formula, symmetry, case, functional, result, expt.
HfGa2-type Al2Ti, -, -, "r2SCAN, for the best-conducting or the mean polarisation", lowest plasmon energy ħω_p (highest-conductivity or averaged polarization) 16.69 eV, -
PbCa2I6, P-31m, -, DD-r2SCANH with spin-orbit coupling, computed energy band gap 3.57 eV, -
LiMg2Sn, I4/mmm, -, r²SCAN, theoretical density 3.44 g cm⁻³; energy above the lowest-energy combination of other phases 56 meV per atom; cohesive energy (E_coh) 2.31 eV per atom; electronic density of states at the Fermi level N(E_F) 0.24 per eV per atom, -
La3Lu2Ge3, P63/mcm, -, r²SCAN, enthalpy of formation -0.79 eV per atom, -
AlCaSiH, P3m1, -, r²SCAN, magnetic moment 0.00 Bohr magnetons per atom, -
sodium lutetium fluoride, I41/amd, -, r²SCAN, magnetic moment 0.00 Bohr magnetons per atom, -
SrLiAs, Pnma, -, r²SCAN, high-frequency dielectric constant ε_∞ (r2SCAN) 7.63, -
L12 yttrium trialuminide, Pm-3m, "wavelength: 633, thickness: 10", GGA-PBE, lowest plasma energy ħω_p over all polarisations 5.76 eV; lowest plasmon energy 14.24 eV; R(633 nm) 64 %; negative of the ratio of the real to the imaginary part of the permittivity at 633 nm 0.00; color coordinate L* 86; CIE a* -3, -
CaYGa2Si2, P-6m2, -, r²SCAN, theoretical density 4.37 g cm⁻³; energy above the lowest-energy combination of other phases 34 meV per atom; cohesive energy (E_coh) 4.14 eV per atom; electronic density of states at the Fermi level N(E_F) 0.28 per eV per atom, -
Sr2Pb, Pnma, -, r2SCAN+rVV10, volume 38.3 Å^3/atom, volume 38.47 Å³/atom (diffraction)
NbSr2O3N, Cmc21, -, r²SCAN, magnetic moment 0.00 Bohr magnetons per atom, -
Ta3LiN4, Pnnm, -, r²SCAN, magnetic moment 0.00 Bohr magnetons per atom, -
SnAlSbO6, P312, -, r²SCAN, volume 10.7 Å^3/atom, -
Sn2Pt2Mg, P-4m2, -, GGA-PBEsol, volume 23.3 Å^3/atom, -
potassium scandium diphosphate, R3, -, r²SCAN, theoretical density 2.72 g cm⁻³; cohesive energy (E_coh) 5.71 eV per atom, -
cubic perovskite rubidium tantalate, -, -, "r2SCAN, of the electrons alone, at long wavelengths", index of refraction 2.272; linear birefringence 0.000, -